First-principles data

SrPbHf2O6 (space group Imm2)
functional: SG4
computed smallest direct gap: 3.609 eV

Ba3PtO4 (space group I4/mmm)
functional: DFT (LDA)
remark: doubtful: it includes the strain energy of another functional's geometry
ΔEf: -2.55 eV/atom

Pt3SSe3Te2 (space group P3m1)
functional: r2SCAN+D3(BJ)
remark: without LO-TO splitting
highest phonon wavenumber at q = 0 (without LO–TO splitting): 302 cm^-1

thortveitite-type scandium disilicate
functional: DFT-HSE06
computed smallest direct gap: 6.606 eV

tetragonal lead titanate (space group P4mm), -3.6% strain along the [100] axis, no transverse cell relaxation
functional: DFT-PBEsol
elastic strain energy: 13.82 meV atom⁻¹
uniaxial stress σ (positive in tension): -9.926 GPa

Cd4Hg2Se2TeS3 (space group C2), at 4 GPa
functional: AK13
computed band gap: 1.57 eV

Mg4CdSe5 (space group R3m)
functional: DFT-r2SCAN
mean atomic volume: 26.8 Å³/atom

TaAg2Cu3 (space group P4mm), at 4 gigapascals
functional: DFT-PBEsol
mean atomic volume: 13.8 Å³/atom

BaCa2SeO6 (space group R-3), under biaxial strain of +1% in the (0001) plane
functional: PBE0
lowest optical phonon frequency at Γ (imaginary shown as negative): 91.86 cm^-1

ZrMo2CN2 (space group Imm2)
functional: DFT-HSE06
computed band gap: 0.00 eV

SrSnN2 (space group I-42d)
functional: mBEEF
hole effective mass (harmonic mean over directions): 0.944 m0

tetragonal diplatinum silicide, under biaxial strain of -1.2% in the (100) plane
functional: DFT-r2SCAN
density of states within about 0.2 eV of the Fermi energy: 0.248 states/eV per atom
mean carrier speed at the Fermi energy: 10.49 10⁵ m/s
elastic strain energy: 3.808 meV atom⁻¹
direction-averaged in-plane stress σip (positive for tension): -3.161 GPa

TiIrAs (space group F-43m), using the TiCoAs cell parameters
functional: AM05
computed smallest direct gap: 2.038 eV

SrCa2Mg6Sb6 (space group P-31m)
functional: BLYP
hole effective mass (harmonic mean over directions): 0.234 m0
mixing enthalpy with respect to P-3m1 CaMg2Sb2 and P-3m1 SrMg2Sb2: 3.482 meV atom⁻¹

alpha-silver gallium oxide, under uniaxial strain of +1% in the [11-20] direction
functional: PET-OMAD-S (machine-learned potential)
lowest optical phonon frequency at Γ (imaginary shown as negative): 79.86 cm^-1

Ca3AuN (space group Pm-3m), under uniaxial strain of +2.4% in the [001] direction
functional: DFT-HSE06
mean atomic volume: 22.9 Å³/atom
expt.: unstrained Ca3AuN (Pm-3m): volume 22.42 Å³/atom (diffraction)